Calculated properties

| crystal | symmetry | case | theory | remark | computed band gap [eV] | experiment |
|---|---|---|---|---|---|---|
| inverse spinel magnesium indium oxide | P4₁22, No. 91 | - | DFT (r2SCAN) | - | 2.10 | - |
| Ba7Cd2Zn4Hf4O21 | I-4m2 | - | DFT (r2SCAN) | - | 3.14 | - |
| Ti5ZnB4N | Pmmm | - | DFT (r2SCAN) | - | 0.00 | - |
| SnGe4Si2 | P-1 | - | DFT (r2SCAN) | - | 0.56 | - |
| AsBiO₃ | P2₁/c, No. 14 | - | G0W0 with spin-orbit coupling | - | 4.30 | - |
| Ag₂GaLaS₄ | I4̄2m, No. 121 | - | HSE06+D3 | - | 1.12 | - |
| zirconium silicate | Cmcm, No. 63 | - | DFT (r2SCAN) | - | 3.39 | ZrSiO4 (body-centred tetragonal, I41/amd): band gap 6.5 eV (approximate experimental value) |
| beryllium telluride | P6₃mc, No. 186 | - | evGW0 | - | 3.52 | BeTe (zinc blende, F-43m): band gap 2.8 eV (300 K, indirect, optical reflection) |
| H₅OsTm | Cmcm, No. 63 | - | hybrid DFT (HSE06) | 4f levels left out | 2.59 | - |
| Sm7Ir3O18 | P-1 | - | hybrid DFT (HSE06) | 4f levels left out | 0.25 | - |
| AlInP₂ | P3m1, No. 156 | - | LAK | - | 2.15 | In0.5Al0.5P (zincblende random alloy, F-43m): smallest direct gap 2.6 eV (film, low-temperature optical absorption) |
| GaInTe₅ | I4̄, No. 82 | - | hybrid DFT (HSE06) | - | 1.54 | - |
| CaNd₅P₂S₄ | C2/m, No. 12 | - | DFT (r2SCAN) | 4f levels left out | 0.00 | - |
| thallium antimony sulfide | C2/c, No. 15 | - | DFT (r2SCAN) | - | 1.27 | TlSbS2 (P-1): band gap 1.67 eV (direct) |
| C₆Mo | R3̄m, No. 166 | no spin | DFT (r2SCAN) | - | 0.00 | - |
| Bi₆Br₄O₆Te | Amm2, No. 38 | - | hybrid DFT (HSE06) | - | 0.91 | - |
| MgP8Te | P21/m | - | hybrid DFT (HSE06) | - | 0.88 | - |
| corundum-type gallium oxide | - | - | hybrid DFT (HSE06) | - | 4.64 | band gap 5.1 eV (α, corundum) |
| F₂₀Pb₇Sb₂ | Imm2, No. 44 | - | r²SCAN+rVV10 | - | 4.82 | - |
| AlGeO2N | Cc | - | hybrid DFT (HSE06) | - | 4.79 | - |
| magnesium iodide | P4₂/mnm, No. 136 | - | hybrid DFT (HSE06) | - | 3.17 | - |
| La2GeS | R-3m | - | DFT (r2SCAN) | - | 0.00 | - |
| As₂Mg₂S₃Te₂ | P3̄m1, No. 164 | - | HSE06+D3 | - | 1.42 | - |
| Al₂S₂Se₂V | P3̄m1, No. 164 | - | hybrid DFT (HSE06) | - | 1.54 | - |
| As₁₆Hg₃Mg | P1, No. 1 | - | DFT (r2SCAN) | - | 0.70 | - |
| zirconium titanate | I4₁/a, No. 88 | - | DD-r²SCANH with spin-orbit coupling | - | 5.32 | ZrTiO4 (alloy, Pbcn): band gap 3.65 eV (diffuse reflectance at room temperature) |
| Br₄Cl₂GeHf | P1, No. 1 | - | DFT (r2SCAN) | - | 3.26 | - |
| GaIn₃N₄ | Cm, No. 8 | - | hybrid DFT (HSE06) | - | 1.06 | - |
| GeOs₂Si | P2₁, No. 4 | - | hybrid DFT (HSE06) | - | 0.97 | - |
| HI₂K | I4/mcm, No. 140 | - | r²SCANh | - | 4.78 | - |
| corundum-type cobalt(III) oxide | - | - | hybrid DFT (HSE06) | - | 3.68 | Co2O3 (phase not stated): band gap 1.8 eV (approximate value) |
| F₁₀Si₃ | P1, No. 1 | - | hybrid DFT (HSE06) | - | 3.13 | - |